Ni$_{9}$AuSn$_{2}$ (P4/mmm) by PET-OMat-S (machine-learned potential) -> second-order elastic constant C$_{44}$ 87.35 GPa, ν$_{VRH}$ 0.328, isotropic aggregate V$_{P}$ 4.948 km/s, polycrystalline shear wave velocity 2.505 km/s, Debye temperature from elastic wave velocities 357.5 K
Ag$_{2}$CoGeSe$_{4}$ (Pmn2$_{1}$), 90° spin-spiral state by LDA (remark: doubtful: this method may have relaxed the cell to another structure than the given one) -> magnetic moment 0.00 μB/atom
beta-NiC$_{2}$O$_{4}$ by MS-PBEl (remark: doubtful) -> m$_{e}$* 2.85 m₀
rutile VO$_{2}$ (P4$_{2}$/mnm), parallel spins by LDA -> maximum atom-resolved spin moment 0.718 Bohr magnetons
CdZn3S3Se (R3m) by r2SCAN -> ΔE$_{f}$ -0.63 eV atom⁻¹
Np (Im$\bar{3}$m) by LDA+SOC -> mean atomic volume 16.9 A^3/atom; vs experiment: Np (Pnma): volume = 19.22 Å³/atom (diffraction)
AgGaO2 (Pna21), +3.6% shear strain between [001] and [010] by PBEsol -> reflectivity at 589 nm 15.67 %, n at 589 nm 2.226, optical extinction coefficient at a wavelength of 589 nm 0.390, n at 193 nm 1.911, optical extinction coefficient at a wavelength of 193 nm 0.733
LiGaGeSe$_{4}$ (I$\bar{4}$) by HSE06 -> m$_{e}$* 0.60 m₀
C$_{10}$H$_{20}$N$_{6}$NiO$_{8}$S$_{2}$ (P$\bar{1}$) by MACE-MPA-0+D3(BJ) (machine-learned potential) -> lowest ω$_{opt}$(Γ) (< 0 if imaginary) 54.36 1/cm
PbB$_{2}$HfO$_{6}$ (R$\bar{3}$) by MACE-MPA-0 (machine-learned potential) -> isotropic shear modulus μ (Hill approximation) 46.19 GPa, E$_{VRH}$ 120.8 GPa, second-order elastic constant C$_{11}$ 219.4 GPa, second-order elastic constant C$_{12}$ 73.96 GPa, second-order elastic constant C$_{13}$ 70.09 GPa, second-order elastic constant C$_{33}$ 118.5 GPa
MgCu$_{2}$SiS$_{2}$Se$_{2}$ (C2) by r2SCAN -> bulk modulus 74 GPa
Pb$_{2}$Mg$_{2}$SSe$_{3}$ (P4mm), (110) biaxial strain, ε = +1.5% by SG4 -> hole eff. mass (directional harmonic avg.) 0.287 m₀, E$_{strained}$ − E$_{unstrained}$ 4.378 meV/atom, ⟨σ$_{∥}$⟩ (tension positive) 1.895 GPa
K$_{2}$Zr$_{2}$O$_{5}$ (C2/m) by HSE06+BSE (remark: doubtful: the result may have an error that comes from the set-up or the analysis) -> excitation energy of the lowest-lying bright excitonic state 4.515 eV
Mg3CdHfO6 (R3m) by r2SCAN -> lattice parameter a 3.417 Å, c-axis lattice parameter 42.91 Å, calculated density 5.281 g/cc, nearest-neighbor distance averaged over all atoms 1.965 Å
CaAg$_{6}$Ge$_{2}$ (P4/mmm), at the lattice parameters of CaAg$_{6}$Sn$_{2}$ by HSE06 -> DOS within ~0.2 eV of E$_{F}$ 0.242 states/eV per atom, isotropic shear modulus μ (Hill approximation) 17.54 GPa, E$_{VRH}$ 45.75 GPa, second-order elastic constant C$_{11}$ 73.14 GPa, second-order elastic constant C$_{12}$ 8.97 GPa, second-order elastic constant C$_{13}$ 30.91 GPa
F (Cmce) by r2SCAN+D3(BJ) -> calculated density 2.457 g/cc, nearest-neighbor distance averaged over all atoms 1.416 Å, lattice parameter a 4.912 Å, length of lattice vector b 3.244 Å, c-axis lattice parameter 6.446 Å, average F-site bond length (first coordination sphere) 1.416 Å; vs experiment: F2 (solid): density = 1.9 g/cm³